DFT results

| crystal | symmetry | method | result | experimental value |
|---|---|---|---|---|
| ordered K0.5Li0.5BeSb | P-3m1, No. 164 | HSE12s | computed energy gap 1.49 eV | - |
| scheelite-type ZrSiO4 | - | LDA | average volume per atom 9.5 Å³/atom | volume 9.81 Å³/atom (diffraction) |